[r2SCAN meta-GGA] K2Te in Fm-3m, (111) surface, 9.5 Å film: mean NN distance = 3.528 Å, separation of the film's two opposite outermost atomic planes = 6.968 Å, minimum interatomic distance = 3.516 Å
[DFT (PBEsol)] HgZnTe2 in No. 156, neutral Hg_Te (next to 3 Hg and 1 Zn), 36-atom supercell, referenced to the pure elements: defect formation energy = 1.38 eV
[DFT (PBEsol)] Be in No. 194: average volume per atom = 7.9 A^3/atom [measured: volume = 8.11 Å³/atom (diffraction)]
[HSE06@PBE] stishovite (SiO2), (001) slab, 4.0 Å thick film: E_vac − E_CBM = 4.55 eV [measured: SiO2 (amorphous): electron affinity = 0.9 eV (300 K, approximate)]
[DFT (PBEsol)] SrMn2P2 in P-3m1: average volume per atom = 17.4 A^3/atom
[PET-OMAD-S (machine-learned potential)] Janus PtSSe in No. 156 (remark: doubtful: it includes the strain energy of another functional's geometry): formation energy per atom = -0.41 eV per atom
[DFT (PBE)] löllingite (FeAs2), (010) slab, 8.8 Å thick film (remark: doubtful): vacuum work function = 4.79 eV
[r²SCAN+D4] gamma-InSe, isolated sheet, 3-layer slab: ionization potential = 5.75 eV
[PW91] InGa2N3 (100) surface in No. 36, 5.0 Å thick film: calculated minimum direct band gap = 1.125 eV
[HSEsol] TiPtSi (110) surface in No. 216, 10.4 Å thick film: calculated minimum direct band gap = 0.539 eV
[DFT (PBE)] Na3Ag2Cl5 in No. 12: frequency of the lowest Γ-point optical mode (negative values denote imaginary frequencies) = 40.98 cm^-1
[PBE+D3(BJ)] InGaSSe in No. 160, Zn_In, site fraction 1/7: cell length a = 3.809 Å, c-axis lattice parameter = 23.43 Å, mean distance between the dopant and its 4 nearest neighbours = 2.446 Å, change in average atomic volume = -2.086 %
[r2SCAN meta-GGA] Sb2AsNF in No. 12 (remark: doubtful: it includes the strain energy of another functional's geometry): formation energy per atom = -0.38 eV per atom
[DFT (PBEsol)] Co2ZrSi2 in No. 139, Ga_Si, site fraction 1/10: cell length a = 3.717 Å, c-axis lattice parameter = 9.605 Å, mean distance between the dopant and its 5 nearest neighbours = 2.314 Å, change in average atomic volume = 0.897 %
[DFT (PBEsol)] HfTi2VO8 in No. 10, neutral O_i, 24-atom supercell, referenced to the pure elements: defect formation energy = 1.34 eV
[DFT (PBEsol)] InAlPSb in R3m, (11-20) surface, 10.5 Å film: mean NN distance = 2.505 Å, separation of the film's two opposite outermost atomic planes = 9.620 Å, minimum interatomic distance = 2.364 Å
[DFT (PBEsol)] RhGe in Pnma, (100) surface, 11.3 Å film: mean NN distance = 2.448 Å, separation of the film's two opposite outermost atomic planes = 10.35 Å, minimum interatomic distance = 2.420 Å
[DFT (PBE)] TaSiC2 (10-10) surface in No. 186, 5.6 Å thick film: mean NN distance = 1.896 Å, separation of the film's two opposite outermost atomic planes = 5.148 Å, minimum interatomic distance = 1.826 Å
[r2SCAN meta-GGA] K4NiPdAs4 in C2/m: Debye temperature (elastic) = 205.6 K
[r²SCAN+D4] BiSb3Te6 in No. 6 (remark: doubtful: it includes the strain energy of another functional's geometry): formation energy per atom = -0.16 eV per atom
[r²SCAN+D3(BJ)] ZrPtS2Se2 in No. 6, isolated sheet, 2-layer slab (remark: doubtful): ionization potential = 5.74 eV
[DFT-LDA] Ti3SnSe8 in No. 164: average volume per atom = 21.6 A^3/atom
[DFT (PBE)] TaNbC in P3m1, (11-20) surface, 9.3 Å film (remark: doubtful: it includes the strain energy of another functional's geometry): specific surface energy = 3.29 J m-2
[DFT (PBEsol)] Ga2Al2Sb3As in No. 156: average volume per atom = 27.3 A^3/atom